DFT results

crystal  symmetry  theory  remark  result  observed
BiFeO3  Cm, #8  r2SCAN+U  -  largest local moment 3.76 Bohr magnetons; magnetization 0.00 T; ferromagnetic stabilization energy relative to the lowest competing magnetic order -150 meV per magnetic atom  BiFeO3 (rhombohedral R3c): saturation magnetisation = 0.0149 T (film, 298 K, weak ferromagnetism, maximum field 30 kOe, substrate contribution subtracted, magnetic hysteresis loop); BiFeO3 (rhombohedrally distorted perovskite, R3c): ordered moment = 4.11 μB (single crystal, for Fe)
Mn3Si2V3  R32, #155  r²SCAN  -  largest local moment 1.86 Bohr magnetons; magnetization 0.31 T; abs(P(EF)) 26 %  -
B2 AlCe  -  r²SCAN  -  largest local moment 0.90 Bohr magnetons; magnetization 0.00 T; abs(P(EF)) 0.00 %; ferromagnetic stabilization energy relative to the lowest competing magnetic order -16 meV per magnetic atom  AlCe (Cmcm): ordered moment = 1.72 μB (for Ce, by neutron scattering, on a polycrystal), saturation moment per atom = 0.8 μB (in a saturating field, 2 K, magnetisation at 140 kOe)
O5Pd2Tl2  P42/mmc, #131  r²SCAN  the magnetic order is undecided  largest local moment 0.11 Bohr magnetons; magnetization 0.03 T; abs(P(EF)) 68 %  -
Co2NiPt  P42/mmc, #131  r²SCAN  -  largest local moment 2.15 Bohr magnetons; magnetization 1.26 T; abs(P(EF)) 59 %; ferromagnetic stabilization energy relative to the lowest competing magnetic order 117 meV per magnetic atom  -
In5Ti2  P4/mbm, #127  r²SCAN  -  largest local moment 0.80 Bohr magnetons; magnetization 0.00 T; abs(P(EF)) 0.00 %; ferromagnetic stabilization energy relative to the lowest competing magnetic order -14 meV per magnetic atom  -
K3Bi3Ti4V2O18  P2  r²SCAN  -  largest local moment 0.67 Bohr magnetons; magnetization 0.00 T; ferromagnetic stabilization energy relative to the lowest competing magnetic order -4 meV per magnetic atom  -
Au3Cr11O18  P-1, #2  r2SCAN+U  -  largest local moment 2.44 Bohr magnetons; magnetization 0.00 T; ferromagnetic stabilization energy relative to the lowest competing magnetic order -54 meV per magnetic atom  -